DFT results

With r2SCAN+rVV10 with independent particles and HSE06's gap, we obtain for layered LiNbO2 a polarization anisotropy of the absorption onset of 0.52 eV, an ion-clamped dielectric constant within the independent-particle approximation (IPA) of 7.79, a maximum theoretical power conversion efficiency (PCE) of a solar absorber layer 500 nm thick of 14.1 % and an α at λ = 589 nm of 0.00 per μm.
With r2SCAN+U with independent particles and r2SCAN+U's gap, we obtain for monoclinic KCuFe(PO4)2 [P2_1/c] a polarization anisotropy of the absorption onset of 0.01 eV, an ion-clamped dielectric constant within the independent-particle approximation (IPA) of 3.53, an α at λ = 589 nm of 2.70 per μm and a maximum theoretical power conversion efficiency (PCE) of a solar absorber layer 30 nm thick of 6.1 %.
Measurements on GaSe (phase not stated) find an electronic permittivity of 7 (single crystal, optical dielectric constant). With r2SCAN with independent particles and HSE06's gap, we obtain for GaSe [P-3m1] a polarization anisotropy of the absorption onset of 1.25 eV, an ion-clamped dielectric constant within the independent-particle approximation (IPA) of 7.44, a maximum theoretical power conversion efficiency (PCE) of a solar absorber layer 500 nm thick of 22.7 % and an α at λ = 589 nm of 1.44 per μm.
With r2SCAN+rVV10 with independent particles and HSE06's gap, we obtain for trigonal InTeI [P3m1] a polarization anisotropy of the absorption onset of 0.63 eV, an ion-clamped dielectric constant within the independent-particle approximation (IPA) of 6.30, a maximum theoretical power conversion efficiency (PCE) of a solar absorber layer 500 nm thick of 22.0 % and an α at λ = 589 nm of 1.58 per μm.
With r2SCAN+rVV10 with independent particles and HSE06's gap, we obtain for rhombohedral Ga2As2HBr [R3m] a polarization anisotropy of the absorption onset of 1.39 eV, an ion-clamped dielectric constant within the independent-particle approximation (IPA) of 7.06, a maximum theoretical power conversion efficiency (PCE) of a solar absorber layer 500 nm thick of 23.5 % and an α at λ = 589 nm of 1.77 per μm.
With r2SCAN+rVV10 with independent particles and HSE06's gap, we obtain for monoclinic SnNbO4 [Cm] a polarization anisotropy of the absorption onset of 0.29 eV, an ion-clamped dielectric constant within the independent-particle approximation (IPA) of 5.49, a maximum theoretical power conversion efficiency (PCE) of a solar absorber layer 500 nm thick of 12.3 % and an α at λ = 589 nm of 0.00 per μm.
Calculations on orthorhombic Sr2PdO3 [Immm] with r2SCAN with independent particles and HSE06's gap yield a polarization anisotropy of the absorption onset of 0.26 eV, an ion-clamped dielectric constant within the independent-particle approximation (IPA) of 4.59, a maximum theoretical power conversion efficiency (PCE) of a solar absorber layer 500 nm thick of 1.9 % and an α at λ = 589 nm of 0.00 per μm.
Calculations on orthorhombic LuCuO3 [Pnma] with r2SCAN+U+rVV10 with independent particles and r2SCAN+U+rVV10's gap yield a polarization anisotropy of the absorption onset of 0.05 eV and an ion-clamped dielectric constant within the independent-particle approximation (IPA) of 11.03.
With r2SCAN with independent particles and HSE06's gap, we obtain for triclinic Pb4La2O7 [P-1] a polarization anisotropy of the absorption onset of 0.78 eV, an ion-clamped dielectric constant within the independent-particle approximation (IPA) of 4.71, a maximum theoretical power conversion efficiency (PCE) of a solar absorber layer 500 nm thick of 8.1 % and an α at λ = 589 nm of 0.00 per μm.
Calculations on trigonal BaMg2P2 [P-3m1] with r2SCAN with independent particles and G0W0's gap yield a polarization anisotropy of the absorption onset of 0.00 eV, an ion-clamped dielectric constant within the independent-particle approximation (IPA) of 6.71, a maximum theoretical power conversion efficiency (PCE) of a solar absorber layer 500 nm thick of 4.8 % and an α at λ = 589 nm of 0.00 per μm.
With r2SCAN with independent particles and HSE06's gap, we obtain for trigonal KCu2ScB2S6 [P-3] (gap: HSE06, wavelength: 589, thickness: 500) a polarization anisotropy of the absorption onset of 0.10 eV, an α at λ = 589 nm of 0.00 per μm, a maximum theoretical power conversion efficiency (PCE) of a solar absorber layer 500 nm thick of 5.8 %, an ion-clamped dielectric constant within the independent-particle approximation (IPA) of 5.08 and a Vd of 7.4.
Calculations on tetragonal Ga2Se5 [I4/m] (gap: own, wavelength: 800, thickness: 500) with r2SCAN with independent particles and r2SCANh's gap yield a polarization anisotropy of the absorption onset of 0.10 eV, an α at λ = 800 nm of 0.00 per μm, a maximum theoretical power conversion efficiency (PCE) of a solar absorber layer 500 nm thick of 13.2 % and an ion-clamped dielectric constant within the independent-particle approximation (IPA) of 9.27.
Calculations on NaB3Se5 [Pna21] (gap: HSE06, wavelength: 589, thickness: 500) with r2SCAN with independent particles and HSE06's gap yield a polarization anisotropy of the absorption onset of 0.07 eV, an α at λ = 589 nm of 0.00 per μm, a maximum theoretical power conversion efficiency (PCE) of a solar absorber layer 500 nm thick of 2.2 %, an ion-clamped dielectric constant within the independent-particle approximation (IPA) of 5.15 and a Vd of 11.8.
With r2SCAN with independent particles and HSE06's gap, we obtain for monoclinic Fe2CoAs2P4 [P2_1/c] (gap: HSE06, wavelength: 248, thickness: 500) a polarization anisotropy of the absorption onset of 0.06 eV, an α at λ = 248 nm of 168.34 per μm, a maximum theoretical power conversion efficiency (PCE) of a solar absorber layer 500 nm thick of 20.9 % and an ion-clamped dielectric constant within the independent-particle approximation (IPA) of 17.89.
With r2SCAN+rVV10 with independent particles and HSE06's gap, we obtain for BaNbF7 [P21/m] (gap: HSE06, wavelength: 589, thickness: 500) a polarization anisotropy of the absorption onset of 0.10 eV, an α at λ = 589 nm of 0.00 per μm, a maximum theoretical power conversion efficiency (PCE) of a solar absorber layer 500 nm thick of 0.0 %, an ion-clamped dielectric constant within the independent-particle approximation (IPA) of 2.57 and a Vd of 65.5.
Calculations on rhombohedral MgPdO3 [R-3] (gap: G0W0, wavelength: 193, thickness: 500) with r2SCAN with independent particles and G0W0's gap yield a polarization anisotropy of the absorption onset of 0.02 eV, an α at λ = 193 nm of 141.85 per μm, a maximum theoretical power conversion efficiency (PCE) of a solar absorber layer 500 nm thick of 2.0 %, an ion-clamped dielectric constant within the independent-particle approximation (IPA) of 6.39 and a Vd of 9.9.
With r2SCAN+rVV10 with independent particles and HSE06's gap, we obtain for hexagonal Al3NbO6 [P6_3/mmc] a polarization anisotropy of the absorption onset of 0.69 eV, an ion-clamped dielectric constant within the independent-particle approximation (IPA) of 5.06, a maximum theoretical power conversion efficiency (PCE) of a solar absorber layer 500 nm thick of 6.0 % and an α at λ = 589 nm of 0.00 per μm.
With r2SCAN+D4 with independent particles and HSE06's gap, we obtain for orthorhombic Ge4S5 [Cmcm] a polarization anisotropy of the absorption onset of 1.10 eV, a maximum theoretical power conversion efficiency (PCE) of a solar absorber layer 500 nm thick of 25.6 %, an ion-clamped dielectric constant within the independent-particle approximation (IPA) of 6.49 and an α at λ = 589 nm of 11.59 per μm.
With r2SCAN with independent particles and G0W0's gap, we obtain for triclinic Mg2Ti3O8 [P-1] (gap: G0W0, wavelength: 589, thickness: 500) a polarization anisotropy of the absorption onset of 0.08 eV, an α at λ = 589 nm of 0.00 per μm, a maximum theoretical power conversion efficiency (PCE) of a solar absorber layer 500 nm thick of 0.0 %, an ion-clamped dielectric constant within the independent-particle approximation (IPA) of 4.17 and a Vd of 34.2.
Measurements on CuO (C2/c) find an electronic permittivity of 6.45 (polycrystal, ellipsometry). With r2SCAN+U with independent particles and r2SCAN+U's gap, we obtain for tenorite (CuO) a polarization anisotropy of the absorption onset of 0.12 eV, an ion-clamped dielectric constant within the independent-particle approximation (IPA) of 6.55, an α at λ = 589 nm of 6.37 per μm and a maximum theoretical power conversion efficiency (PCE) of a solar absorber layer 30 nm thick of 5.5 %.
Calculations on ScNb3O6 [P6322] (gap: HSE06, wavelength: 1550, thickness: 500) with r2SCAN with independent particles and HSE06's gap yield a polarization anisotropy of the absorption onset of 0.61 eV, an α at λ = 1550 nm of 0.00 per μm, a maximum theoretical power conversion efficiency (PCE) of a solar absorber layer 500 nm thick of 23.7 % and an ion-clamped dielectric constant within the independent-particle approximation (IPA) of 8.48.
With r2SCAN+rVV10 with independent particles and HSE06's gap, we obtain for monoclinic Li8Cu8B9C30N9I16 [P2] (gap: HSE06, wavelength: 589, thickness: 500) a polarization anisotropy of the absorption onset of 2.23 eV, an α at λ = 589 nm of 3.42 per μm, a maximum theoretical power conversion efficiency (PCE) of a solar absorber layer 500 nm thick of 30.1 % and an ion-clamped dielectric constant within the independent-particle approximation (IPA) of 6.43.
Calculations on HoCuO3 [Pnma] with r2SCAN+U with independent particles and r2SCAN+U's gap yield a polarization anisotropy of the absorption onset of 0.49 eV, an ion-clamped dielectric constant within the independent-particle approximation (IPA) of 9.72, an α at λ = 589 nm of 32.54 per μm and a maximum theoretical power conversion efficiency (PCE) of a solar absorber layer 30 nm thick of 4.1 %.
With r2SCAN+U with independent particles and r2SCAN+U's gap, we obtain for orthorhombic YCuO3 [Pnma] a polarization anisotropy of the absorption onset of 0.07 eV, an ion-clamped dielectric constant within the independent-particle approximation (IPA) of 11.13, an α at λ = 589 nm of 48.96 per μm and a maximum theoretical power conversion efficiency (PCE) of a solar absorber layer 50 nm thick of 25.3 %.